First-principles data

Within DFT (r2SCAN), Ba$_{2}$IrAu (space group P2$_{1}$/m, no. 11) is found to have a shear modulus of 16 GPa and a Young's modulus of 42 GPa. Within DFT (r2SCAN), AsPO5 (space group P41212) is found to have a volume of 11 Å³/atom. In the lab, AsPO5 (P212121) shows a volume of 11.14 Å³/atom (diffraction). The (102) surface plane of CuCdAuSiTe$_{4}$ (space group I$\bar{4}$, no. 82) was studied in r2SCAN+rVV10, where its surface energy equals 0.4 J/m2. strontium orthogermanate (space group I4/mmm, no. 139) was studied in hybrid DFT (HSE06), where its calculated band gap equals 4.7 eV. Within Meep, on r2SCAN+U with the gap of HSE06, ferropseudobrookite (iron dititanate) (gap: HSE06, wavelength: 193, period: 100, width: 30, height: 100) is found to have a wire-grid extinction ratio at 193 nm of 24.7 dB and a wire-grid transmittance at 193 nm of 43 %. LaMg2Bi2 (space group P-3m1) was studied in DFT (PBEsol), where its calculated band gap equals 0.0 eV. Within DFT (r2SCAN), rock-salt ScN (space group Fm-3m) is found to have a net magnetic moment of 0.0 μB/atom. Within r2SCAN+rVV10, orthorhombic InS (space group Pnnm) is found to have a volume of 24 Å³/atom. In experiments on InS (Pnnm), the volume is 23.29 Å³/atom (diffraction). Within HSE06+D3, tetragonal SmMg₂H₇ (space group P4₁2₁2) (remark: 4f moments left out) is found to have a net magnetic moment of 0.0 μB/atom. The (100) surface plane of normal spinel zinc ferrite was studied in r2SCAN+U, where its surface energy equals 1.3 J/m2. PdAg$_{2}$ (space group C2/m, no. 12) was studied in r2SCAN+rVV10, where its shear modulus equals 43 GPa and its Young's modulus equals 117 GPa. Within r2SCAN+rVV10, MgAg$_{6}$Sn (space group P4/mmm, no. 123) is found to have a net magnetic moment of 0.0 μB/atom. chalcopyrite Ga$_{0.5}$Al$_{0.5}$As was studied in r2SCAN+rVV10, where its static dielectric constant equals 12. rock salt scandium monoselenide (space group Fm$\bar{3}$m, no. 225) (spin-orbit: if heavy) was studied in DFT (r2SCAN), where its London penetration depth without defects in r2SCAN, with any correction for spin-orbit coupling equals 51 nm, its spread of the superconducting gap over the Fermi surface in r2SCAN, with any correction for spin-orbit coupling equals 62 % and its depairing current density without defects equals 123.35 MA/cm². CuZn$_{2}$AlTe$_{4}$ (space group I$\bar{4}$2m, no. 121) was studied in r2SCAN+rVV10, where its lattice thermal conductivity in its best direction at 300 K by the Boltzmann equation in r2SCAN equals 12.62 W/(m K). K$_{4}$IrO$_{4}$ (space group C2/m, no. 12) was studied in DFT (r2SCAN), where its volume equals 19 Å³/atom. Within r2SCAN, with independent particles, Ti3Mn (space group Fm-3m) (gap: HSE06, wavelength: 365, period: 100, width: 30, height: 200) is found to have a film's refractive index n at 365 nm of 3.45 and a film's extinction coefficient k at 365 nm of 2.98. Within harmonic phonons in HSE06 (with PBEsol+U's Born charges), AlW$_{3}$O$_{8}$ (space group P$\bar{1}$, no. 2) is found to have a mean phonon frequency by HSE06 of 410 cm⁻¹, a zero-point energy by HSE06 of 76.3 meV per atom, a lowest phonon among the waves that double the cell (negative if imaginary) by HSE06 of 51 cm⁻¹, a top of the phonon spectrum by HSE06 of 859 cm⁻¹, a root-mean-square displacement of O along one axis at 0 K by HSE06 of 0.0505 Å and a mean force constant of O by HSE06 of 257 N/m. indium fluoride (space group R$\bar{3}$c, no. 167) was studied in DFT (r2SCAN), where its net magnetic moment equals 0.0 μB/atom. W$_{2}$AlSi$_{3}$ (space group P4mm, no. 99) was studied in DFT (r2SCAN), where its density equals 9.59 g/cm³, its energy above competing phases equals 11 meV/atom, its cohesive energy equals 5.86 eV/atom and its states at Fermi level equals 0.32 per eV per atom. CaZrAs$_{2}$ (space group R$\bar{3}$m, no. 166) was studied in isotropic Eliashberg theory in r2SCAN, where its superconducting temperature by isotropic Eliashberg theory in r2SCAN, with any correction for spin-orbit coupling equals 0.0 K. Within G0W0 from r2SCAN, NaNb$_{2}$O$_{4}$ (space group Imm2, no. 44) is found to have a narrowing of the bands at the Fermi level by G0W0 from r2SCAN of 1 %, an occupied bandwidth by G0W0 from r2SCAN of 0.67 eV and a quasiparticle weight Z at the Fermi level by G0W0 from r2SCAN of 0.586. Within r2SCAN+DMFT at 600 K with a fixed double counting, MnFeSi$_{2}$ (space group Fm$\bar{3}$m, no. 225) is found to have a paramagnet's gap in DMFT's optics of 0.0 eV and a reflectance at 5000 nm by DMFT of 95 %. monoclinic lanthanum phosphate was studied in Boltzmann equation in r2SCAN, where its share of the lattice thermal conductivity that is tunnelling between modes at 300 K by the Boltzmann equation in r2SCAN equals 9.28 %, its ratio of the best direction's lattice thermal conductivity to the worst's at 300 K by the Boltzmann equation in r2SCAN equals 1.56, its lattice thermal conductivity in its worst direction at 300 K by the Boltzmann equation in r2SCAN equals 2.78 W/(m K), its mean width of the phonons, as a share of their frequency, at 300 K by the Boltzmann equation in r2SCAN equals 1.76 % and its mean lattice thermal conductivity in r2SCAN at 300 K equals 3.42 W/(m K). Measurements on LaPO4 (P21/c) find a thermal conductivity of 3.61 W/(m K) (polycrystal, 298 K, from thermal diffusivity).